Computed values

compound; symmetry; method; remark; total magnetic moment per atom [Bohr magnetons per atom]; measured
Mg3VO4; Pm-3m; r²SCAN+U; -; 0.00; -
SrIn2SiSeS5; P31; HSE06+D3; -; 0.00; -
Sr3SnF2; Cmcm; r²SCAN+rVV10; -; 0.00; -
triclinic Gd4CuHf2O12; #2; r²SCAN; -; 0.05; -
Bi4O7; Cmcm; r²SCANh; -; 0.00; -
monoclinic KHf8C2N8; #10; r²SCAN; -; 0.00; -
Sc2Ru3RhAl4; P4/mmm; r²SCAN; -; 0.00; -
MgZr2N; R-3m; r²SCAN; -; 0.00; -
tetragonal MgPdAu2; #123; r²SCAN; -; 0.00; -
monoclinic PoTeO4; #14; r²SCAN+rVV10; -; 0.00; -
orthorhombic Mn3AlC; #62; r²SCAN; -; 1.62; Mn3AlC (Pm-3m): saturation moment per atom 0.726 μB (powder, 77 K, Faraday balance)
tetragonal VNiPt2; #123; r²SCAN; -; 0.29; -
monoclinic CsLa5Ge2Te4; #11; r²SCAN; -; 0.00; -
monoclinic Sr2ZnGe; #11; r²SCAN; -; 0.00; -
orthorhombic LuHf2Pt3Sn2Bi; #44; r²SCAN; -; 0.00; -
Hf2Zr2Si7P; C2/m; r²SCAN; -; 0.00; -
rhombohedral BeCo2Al6O12; #166; r²SCAN+U; -; 0.00; -
trigonal Zr4In2GaN2; #156; r²SCAN; -; 0.00; -
rhombohedral perovskite KNbO3; -; HSEsol; -; 0.00; -
tetragonal PdTi2O6; #136; r²SCAN+U; -; 0.00; -
monoclinic SbO2F; #15; HSE; -; 0.00; -
AgAu2TaTe4; P3m1; r²SCAN+rVV10; -; 0.00; -
tetragonal Ba2LuHfHO5; #123; r²SCAN; -; 0.00; -
Sm4(HO2)(SeO4)4(OH)3; P1; r²SCAN+rVV10; 4f moments left out; 0.00; -
hexagonal HgW2Se2S2; #194; r²SCAN; -; 0.00; -
Ni8In3GaN2; P21/m; r²SCAN; -; 0.00; -
cubic Pd7Au; #225; r²SCAN; -; 0.28; -
triclinic KNaZnB2O5; #2; r²SCAN; -; 0.00; -
tetragonal BiPtO; #129; r²SCAN+rVV10; -; 0.00; -
orthorhombic CdIn2Zr2S8; #44; r²SCAN+rVV10; -; 0.00; -
tetragonal Mg2Zr3N5; #139; r²SCAN; -; 0.00; -
monoclinic CaLaMgTaO6; #7; HSE; -; 0.00; -